D019 MoCo3 | DFT (r2SCAN) | length of lattice vector a 5.047 Å | lattice parameter c 4.113 Å | density 9.984 g/cm³ | average distance from each atom to its closest neighbor 2.483 Å | average nearest-neighbor distance around Co (CN = 12) 2.519 Å [experiment: a = 5.12, c = 4.11 Å (D0_19)]
cubic SrCa3Pt (Pm-3m) | r2SCAN+rVV10 | E_f -0.45 eV atom⁻¹
tetragonal VTi3C4 (I4/mmm) | hybrid DFT (HSE06) | theoretical electronic band gap 0.00 eV
CaMgGe (F-43m) | PBEsol+D3 | CBM effective mass 0.32 m₀
tetragonal ordered MnFe2Al0.5In2.5 (I4/mmm) | DFT (r2SCAN) | volume per atom 16.5 Å³ per atom
orthorhombic MgZrTa (Cmme) | DFT (r2SCAN) | volume per atom 20.9 Å³ per atom
orthorhombic Sr2Mg2PdPtSi4 (C222), +0.75% biaxial strain in the (100) plane | PET-OMat-S (machine-learned potential) | lowest Γ-point phonon frequency excluding acoustic modes (imaginary reported as negative) 80.85 cm-1
chalcopyrite zinc tin arsenide, -2.4% uniaxial strain along [001] | PET-OMat-S+D3(BJ) (machine-learned potential) | volume per atom 25.1 Å³ per atom [experiment: unstrained ZnSnAs2 (I-42d): volume = 25.04 Å³/atom (diffraction)]